Compound & Space group & Theory & Electron effective mass [electron masses] & lab value \\
\hline
4H-ZnSe & P63mc & GLLB-SC & 0.12 & ZnSe (F-43m): electron mass 0.13 m_e \\